DFT-LDA predicts that willemite-II trisilicon tetranitride (-2% uniaxial deformation along [111]) has a volume of 9.4 Å³ per atom. Measurements on unstrained Si3N4 (P63/m) find a volume of 10.39 Å³/atom (200 K, diffraction).
GGA-PBEsol gives ordered Cd0.5Zn0.5Se in P3m1 (at 4 GPa) a calculated band gap of 0.79 eV. When Cd0.5Zn0.5Se (alloy, F-43m) at ambient pressure is measured, the band gap is 2.1 eV (experimental value quoted from Adachi's 2009 compilation).
GGA-PBE gives B2 AlIr in Pm-3m a density of 13.23 g/cm³, a mean distance to the nearest neighbour of 2.614 Å, a lattice constant a of 3.018 Å and a mean distance from the Ir site to its 8 nearest neighbours of 2.614 Å. In experiments on it, the density is 13.709 g/cm³ (X-ray) and a = 2.983 Å (powder).
SevenNet-0 (machine-learned potential) gives MgCu2ZnO4 in P3m1 (remark: without LO-TO splitting) a highest zone-center phonon of 512 cm⁻¹.
PBE0 predicts that BaNa2S2 (barium sodium sulfide) in P-3m1 has a calculated band gap of 4.77 eV.
GGA-PBEsol predicts that NaTa2O5 (sodium tantalum oxide) in Cmmm has a volume of 12.1 Å³ per atom.
PBE+D3(BJ) predicts that SnCdO2 in Cm has a density of 5.820 g/cm³, a mean distance to the nearest neighbour of 2.145 Å, a lattice constant a of 14.79 Å, a lattice constant b of 5.578 Å, a lattice constant c of 5.546 Å and a β of the conventional cell of 100.1 °.
DFT-LDA gives B2 WMo in Pm-3m a bulk modulus of 313 GPa.